Formula, Space group, Case, lab value, Functional, Remark, Result
Ir2AuZn3, No. 65, -, -, HSE06, -, density of states within about 0.2 eV of the Fermi energy 0.156 states/eV per atom
HfZrBr8, P2, -, -, HSE06+D3, -, calculated density 4.354 g/cm3; mean nearest-neighbour distance 2.533 Å; unit-cell edge length a 6.595 Å; lattice parameter b 8.046 Å; unit-cell edge length c 6.865 Å; β (conventional cell) 107.9 degrees
Ti2S3, R-3m, -, -, TM, -, density of states within about 0.2 eV of the Fermi energy 0.449 states/eV per atom
Pt3Au6ZnHg2, No. 35, +1% isotropic strain within the (100) plane, -, HSEsol, -, "density of states within about 0.4 eV of the Fermi energy 0.251 states/eV per atom; ΔE vs. the undeformed cell 1.287 meV/atom; average in-plane normal stress (+ tensile, − compressive) 1.082 GPa"
fluorite-type CoSi2, -, +1% isotropic strain within the (110) plane, unstrained CoSi2 (Fm-3m): volume = 12.87 Å³/atom (diffraction), GFN1-xTB (tight binding), -, atomic volume 13.8 A^3/atom
MgCdZnS3, No. 156, -, -, PBEsol, -, atomic volume 22.1 A^3/atom
InGaPAs, No. 25, under uniaxial strain of -2.4% in the [001] direction, -, vdW-DF-C09, -, atomic volume 24.4 A^3/atom
TlInSeCl6, No. 82, under uniaxial strain of -1.6% in the [001] direction, -, r2SCAN, -, calculated E_g^dir 2.536 eV
Ta2VPt, No. 123, -, -, PBEsol+DMFT, -, largest screened d-shell local moment in the paramagnetic phase 0.196 Bohr magnetons; highest instantaneous on-site magnetic moment of the d electrons 1.770 Bohr magnetons; quasi-particle mass in units of the bare band mass 1.088
MgTaNi2, No. 123, constrained to the MgTaRh2 lattice, -, r2SCAN, -, mean nearest-neighbour distance 2.652 Å; mean distance d_avg of the 14 nearest atoms from the Ni site 2.916 Å
ordered Cs0.25K0.75H, No. 139, -, -, PBEsol, -, harmonic average of the effective mass of holes over crystal directions 0.808 m0; G_VRH 9.55 GPa; E_VRH 23.06 GPa; elastic tensor component C11 28.84 GPa; elastic tensor component C12 4.77 GPa
Au4Pb4Bi3Sb, No. 215, -, -, PBEsol, -, atomic volume 27.5 A^3/atom
Li2BaCaAs2, No. 164, -, -, PBE0, -, calculated E_g^dir 2.290 eV
Nb2AlSiGe, No. 44, -, -, BLYP, doubtful: it relaxed to a cell whose proportions differ from the given one's by over 8%, density of states within about 0.2 eV of the Fermi energy 0.458 states/eV per atom
In4GaAs5, I-4, on the lattice of In4GaP5, "unstrained In0.8Ga0.2As (alloy, F-43m): highest zone-centre phonon = 250 cm⁻¹ (far-infrared reflectivity)", PBEsol, without LO-TO splitting, maximum zone-center phonon frequency (no LO-TO splitting) 287 cm-1
In2Al2P3As, P-4m2, on the lattice of In2Ga2P3As, -, LDA, -, calculated E_g^dir 1.062 eV